With DD-r2SCANH, we obtain for GaNbO$_{4}$ [I$\bar{4}$m2] a calculated energy band gap of 3.76 eV. With hybrid DFT (HSE06), we obtain for MnRuPdAl [F-43m] (remark: not the ground state) an atomic volume of 14.0 Å³/atom. With AK13, we obtain for TiPd$_{2}$O$_{6}$ [P$\bar{3}$1m] (on the lattice of ZrPd2O6) (remark: doubtful) a ⟨ε$_{∞}$⟩ of 13.31 and an orientationally averaged refractive index in the long-wavelength limit of 3.648. With DFT (PBEsol), we obtain for Ru$_{2}$CuAl$_{3}$ [Cmmm] a bulk modulus B$_{0}$ of 188 GPa. Calculations on Ba$_{2}$MgReO$_{6}$ [Fm$\bar{3}$m] with DFT (PBEsol) yield an atomic volume of 13.0 Å³/atom. When it is measured, the volume is 13.21 Å³/atom (diffraction). Calculations on Sr2Al3 [Fdd2] with PET-OMAD-S (machine-learned potential) yield a bulk modulus B$_{0}$ of 36 GPa. Calculations on TaV$_{2}$Mo$_{5}$ [I4/mmm] with DFT (PBEsol) (remark: without LO-TO splitting) yield a highest phonon wavenumber at q = 0 (without LO–TO splitting) of 318 cm⁻¹. With DFT (r2SCAN), we obtain for In$_{2}$Ga$_{3}$BAs$_{6}$ [Pmm2] a hole eff. mass (directional harmonic avg.) of 0.095 m_0. Calculations on RbNaZn$_{2}$Sb$_{2}$ [P$\bar{3}$m1] (on the lattice of RbNaZn2As2) with DFT (PBEsol) yield a calculated min. direct gap of 0.495 eV. Calculations on HgZrF$_{6}$ [R$\bar{3}$] with DFT (r2SCAN) (remark: doubtful: it relaxed to a cell whose proportions differ from the given one's by over 8%) yield a hole eff. mass (directional harmonic avg.) of 1.734 m_0, a modulus of rigidity (Hill average) of 9.05 GPa, a VRH Young's modulus of 20.82 GPa, a C$_{11}$ of 17.95 GPa and a C$_{12}$ of -2.10 GPa. With DFT (PBEsol), we obtain for Sr$_{4}$HfGe$_{3}$O$_{12}$ [P$\bar{1}$] a formation energy per atom of -2.61 eV atom⁻¹. With PET-MAD-S 1.6 (machine-learned potential), we obtain for Cu2HgSnSSe3 [Cm] a formation energy per atom of -0.35 eV atom⁻¹. Calculations on ZrRu$_{2}$Ge [P4/mmm] with DFT (PBEsol) yield a calculated energy band gap of 0.00 eV. Calculations on RbCdPO$_{4}$ [I$\bar{4}$] with DFT (r2SCAN) yield a calculated min. direct gap of 3.985 eV. With PET-OMat-S (machine-learned potential), we obtain for Al$_{2}$Tl$_{2}$SSe$_{3}$ [P3m1] (-2% biaxial strain in the (0001) plane) (remark: without LO-TO splitting) a highest phonon wavenumber at q = 0 (without LO–TO splitting) of 385 cm⁻¹. Calculations on InAl$_{4}$BAs$_{6}$ [P3m1] with SevenNet-0 (machine-learned potential) (remark: without LO-TO splitting) yield a highest phonon wavenumber at q = 0 (without LO–TO splitting) of 464 cm⁻¹.